Simulation summary

ordered In0.8Ga0.2As (I-4, #82), in the In4GaP5 lattice | r²SCAN | mean nearest-neighbor separation 2.464 Å | ⟨d⟩ from the As site to its 4 NNs 2.519 Å
NbPt6Sn (P4/mmm, #123) | SCAN+rVV10 | volume per atom 16 A^3/atom
WCo2 (C2/m), on the lattice of TaCo2 | PBEsol | average DOS within approximately ±0.2 eV of the Fermi level 1.189 states/eV per atom | spin polarisation near the Fermi level 1.16 % | isotropic shear modulus μ (Hill approximation) 100.7 GPa | VRH Young's modulus 265.4 GPa | maximum site-projected spin moment 0.133 Bohr magnetons | Poisson's ratio (Voigt–Reuss–Hill average) 0.317
LaFeO3 (P4mm, #99) | r²SCAN+rVV10 | volume per atom 12 A^3/atom; vs observed: LaFeO3 (Pnma): volume 12.10 Å³/atom (50 K, diffraction)